Calculated properties

Formula, Space group, Method, Result, observed
HgCrSbCl6, P312, r2SCAN+U+rVV10, 5d orbital population per Hg atom (occupied states) 10; barycentre of the filled part of the Hg 5d band referenced to the valence band edge Ev -3.83 eV; 3d orbital population per Cr atom (occupied states) 4.5; barycentre of the filled part of the Cr 3d band referenced to the valence band edge Ev -3.33 eV; 5s orbital population per Sb atom (occupied states) 2.0; barycentre of the filled part of the Sb 5s band referenced to the valence band edge Ev -7.73 eV, -
SrCr10O15, Cmce, r2SCAN+U, average Bader volume of Sr 17.7 Å^3; average Bader volume of Cr 7.9 Å^3; average Bader volume of O 11.7 Å^3, -
Ba₇In₃N₂, Cmmm, DFT (r2SCAN), 5p orbital population per Ba atom (occupied states) 6.0; barycentre of the filled part of the Ba 5p band referenced to the Fermi energy -13.78 eV; 5s orbital population per In atom (occupied states) 1.6; barycentre of the filled part of the In 5s band referenced to the Fermi energy -4.83 eV; 5p orbital population per In atom (occupied states) 2.8; barycentre of the filled part of the In 5p band referenced to the Fermi energy -0.79 eV, -
NaBiSn₂S₄, Fmm2, DFT (r2SCAN), distance between the nearest bismuth and sulfur atoms 2.64 Å; distance between the nearest tin and sulfur atoms 2.74 Å; distance between the nearest sodium and sulfur atoms 2.91 Å, -
NaMnInF6, P42nm, hybrid DFT (HSE06), calculated smallest valence-to-conduction band separation at the same k-point 4.22 eV, -
Ba21Al40, P31m, DFT (r2SCAN), volume 28 Å³ per atom, "volume 27.28 Å³/atom (293 K, diffraction)"
LaZrNi2, P4/mmm, DFT (r2SCAN), 450 nm reflectance 49 %; 550 nm reflectance 49 %; 633 nm reflectance 52 %; 650 nm reflectance 52 %, -
Ti₂Co₄GaGe, R3̄m, DFT (r2SCAN), real part of the dielectric function at 633 nm 28; Im(ε) at 633 nm 13, -
La2ZnAs4, I-4m2, DFT (r2SCAN), formation energy per atom -1.1 eV atom⁻¹, -
Cs₃BaHg₂Cl₉, P3̄m1, r2SCAN+rVV10, average Bader volume of Cs 41.0 Å^3; average Bader volume of Ba 26.1 Å^3; average Bader volume of Hg 19.1 Å^3; average Bader volume of Cl 33.8 Å^3, -
PtCuAu₃, C2/c, DFT (r2SCAN), 450 nm reflectance 52 %; 550 nm reflectance 59 %; 633 nm reflectance 62 %; 650 nm reflectance 63 %, -
La₃Ni₄Cu₂, C2/m, DFT (r2SCAN), mean Bader charge on lanthanum atoms 1.23 e; mean Bader charge on nickel atoms -0.68 e; mean Bader charge on copper atoms -0.48 e, -